| Crystal | Space group | Theory | Remark | Result | lab value |
|---|---|---|---|---|---|
| C4H3ON | P-1 | hybrid DFT (HSE06) | - | theoretical E_gap 3.0 eV | - |
| CaAuBi intermetallic | P63mc | DFT (r2SCAN) | - | undoped Seebeck coefficient at 300 K on which both scattering models agree 0 μV/K | - |
| ordered Ba0.5Ca0.5TiO3 | R3 | DFT (r2SCAN) | without LO-TO splitting | maximum zone-center phonon frequency (no LO-TO splitting) 806 1/cm | - |
| Rb5Sb4 | C2/m | r2SCAN+rVV10 | - | volumetric mass density 3.91 g/cm³; E_hull (compound itself excluded from the hull) -4 meV atom⁻¹; E_coh 2.27 eV/atom; N(EF) 0.24 per eV per atom | - |
| LiAgI2 (lithium silver iodide) | I41/amd | r2SCAN+rVV10 | - | E_f -0.8 eV/atom | - |
| TlBi2 | Cmmm | DFT (r2SCAN) | - | volumetric mass density 10.77 g/cm³; E_hull (compound itself excluded from the hull) 32 meV atom⁻¹; E_coh 2.20 eV/atom; N(EF) 0.48 per eV per atom | - |
| ordered MnSe0.25S0.75 | P4/mmm | r2SCAN+rVV10 | - | magnetization M 0.0 μB/atom | - |
| full-Heusler Co2FeAl | - | DFT (r2SCAN) | - | E_f -0.4 eV/atom | Co2FeAl (alloy, Pm-3m): formation enthalpy = -90 kJ/mol (298 K, high-temperature direct synthesis calorimetry) |